{"formula": "tetragonal TlInSe₂", "lab value": "band gap 1.1 eV", "xc": "r2SCAN+rVV10", "calculated band gap [eV]": 0.92}
{"formula": "Zn₂SiS₄", "sg": "I-4", "xc": "r2SCAN+rVV10", "formation energy [eV per atom]": -0.87}
{"formula": "zinc-blende AlAs", "sg": "F-43m", "lab value": "smallest direct gap 3.02 eV (zincblende, 300 K, earlier measurement quoted from literature)", "xc": "evGW0 from r2SCAN", "least direct gap by evGW0 [eV]": 3.34}
{"formula": "SnGe", "sg": "F-43m", "xc": "DFT-r2SCAN", "volume [Å³ per atom]": 28.8}
{"formula": "Y₂₄Cu₇CrO₄₈", "sg": "P-1", "xc": "r2SCAN+U", "volume [Å³ per atom]": 12.9}
{"formula": "Ba₂₄Sr₇LaO₃₂", "sg": "R3m", "xc": "r2SCAN0", "volume [Å³ per atom]": 20.1}
{"formula": "TaMoB2", "sg": "Amm2", "case": "(001) surface", "xc": "DFT-r2SCAN", "surface energy [J/m²]": 3.07}
{"formula": "Sc₁₁Ga₂₀TcO₄₈", "sg": "F222", "xc": "DFT-r2SCAN", "remark": "the magnetic order is undecided", "largest atomic moment [μB]": 2.59, "magnetisation [T]": 0.05, "lead of parallel spins over the best other order [meV per magnetic atom]": 0.0}
{"formula": "FeCo₂Ge₂", "sg": "Pmma", "xc": "DFT-r2SCAN", "formation energy [eV per atom]": -0.06}
{"formula": "NiGe(BO3)2", "sg": "R-3", "xc": "r2SCAN+U, with HSE06's ε∞", "static dielectric constant": 8.1}
{"formula": "ThTi₂O₆", "sg": "C2/m", "case": "neutral Ti monovacancy, Ti-rich", "xc": "DFT-r2SCAN", "formation energy [eV]": 13.84}
{"formula": "Rh4Ga3Si", "sg": "R3", "xc": "DFT-r2SCAN", "magnetic moment [μB per atom]": 0.00}
{"formula": "B2 YRh", "sg": "Pm-3m", "case": "elements: metals", "xc": "DFT-r2SCAN", "energy of the cheapest swap of two unlike atoms [eV]": 3.88}
{"formula": "α-LiMgP", "xc": "r2SCAN+rVV10", "volume [Å³ per atom]": 17.8}
{"formula": "Sr₂Ga₂O₅", "sg": "Ima2", "xc": "r2SCAN+rVV10", "bulk modulus [GPa]": 137}
{"formula": "CaMg₈Ni₄", "sg": "I4/mmm", "case": "(1 0 0) facet, slab: large", "xc": "RPBE", "adsorption energy of H by RPBE [eV]": -0.60, "adsorption energy of CO by RPBE [eV]": -1.618, "adsorption energy of H less that of CO by RPBE [eV]": 1.02}
{"formula": "ThNF", "sg": "R-3m", "xc": "DFT-r2SCAN", "shear modulus [GPa]": 67, "Young's modulus [GPa]": 174}
{"formula": "CrVMoO₇", "sg": "P-1", "xc": "r2SCAN+U", "free energy of adsorbed OH [eV]": 1.31, "overpotential of oxygen evolution [V]": 0.41, "free energy of the step from OH to O [eV]": 1.15}
{"formula": "Ti5Ta2Nb5", "sg": "C2/m", "xc": "DFT-r2SCAN", "remark": "the magnetic order is undecided", "magnetic moment [μB per atom]": 0.00}
{"formula": "Hf6CN2", "sg": "P-31m", "xc": "DFT-r2SCAN", "bulk modulus [GPa]": 172}
{"formula": "CoSn₂", "sg": "I4/mcm", "xc": "DFT-r2SCAN", "magnetic moment [μB per atom]": 0.00}
{"formula": "Bi₇InV₂₄O₇₂", "sg": "C2", "xc": "DFT-r2SCAN", "density [g/cm³]": 4.16, "energy above competing phases [meV/atom]": 53, "cohesive energy [eV/atom]": 5.49}
{"formula": "La₂ZnNiO₆", "sg": "R-3", "xc": "r2SCAN+U", "density [g/cm³]": 7.19, "energy above competing phases [meV/atom]": 2}
{"formula": "Gd11InAl20O48", "sg": "F222", "xc": "DFT-r2SCAN", "shear modulus [GPa]": 107, "Young's modulus [GPa]": 268}
{"formula": "Mg₂Si₅N₈", "sg": "Cc", "case": "(1 1 -1) facet", "xc": "DFT-r2SCAN", "remark": "may be polar", "surface energy [J/m²]": 2.40}
{"formula": "L12 VRh₃", "xc": "DFT-r2SCAN", "formation energy [eV per atom]": -0.41}
{"formula": "TaVO₅", "sg": "C2/c", "xc": "r2SCAN+U", "bulk modulus [GPa]": 56}
{"formula": "Sc2Nb3Si3", "sg": "Amm2", "case": "(010) surface", "xc": "r2SCAN+rVV10", "surface energy [J/m²]": 2.22}
{"formula": "Ba₃Zn₄", "sg": "Cmcm", "xc": "DFT-r2SCAN", "formation energy [eV per atom]": -0.17}
{"formula": "CaAlO(BO₃)", "sg": "Ccc2", "case": "(0 1 0) facet", "xc": "r2SCAN+rVV10", "semilocal electron affinity [eV]": 1.25, "semilocal ionisation energy [eV]": 6.60}
{"formula": "Lu₂₄Cu₂₃GeO₇₂", "sg": "P-1", "xc": "r2SCAN+U", "formation energy [eV per atom]": -2.29}
{"formula": "Zr₃Cu₄Si₂", "sg": "P-62m", "xc": "DFT-r2SCAN", "energy of the cheapest swap of two unlike atoms [eV]": 0.93}